Calculated properties

Within GFN1-xTB (tight binding), GeSiSn (Imm2) (uniaxially strained by +1% along [100]) is found to have a V/N of 26 Å^3/atom.

Within revPBE, a 2D slab of MoTe2 is found to have a valence band maximum below the vacuum level of 4.8 eV.

Ga2Mn3N2V3 (P-4m2) ((110) in-plane biaxial strain of -0.5%) was studied in MACE-MPA-0 (machine-learned potential), where its strain-induced change in total energy equals 0.512 meV per atom and its direction-averaged in-plane stress σip (positive for tension) equals -1.357 GPa.

Within revPBE, 2H-AsGa is found to have a lowest zone-center optical phonon frequency (negative if imaginary) of 61.42 cm⁻¹.

Within GGA-PBE, CaSi2 (I41/amd) is found to have a V/N of 21 Å^3/atom. As measured, CaSi2 (P-3m1) has a volume of 22.25 Å³/atom (diffraction).

Within MACE-MPA-0 (machine-learned potential), Al2CoIr (Fm-3m) (uniaxially strained by +2% along [111]) is found to have a V/N of 13 Å^3/atom.

Within PET-OMAD-S (machine-learned potential), BaCuO4Sn (I4mm) (at 2.5 GPa) is found to have a V/N of 13 Å^3/atom.

Ca2SrTi3O9 (Amm2) (-3% uniaxial strain along [100]) was studied in GGA-PBE, where its effective mass of electrons equals 0.69 mₑ.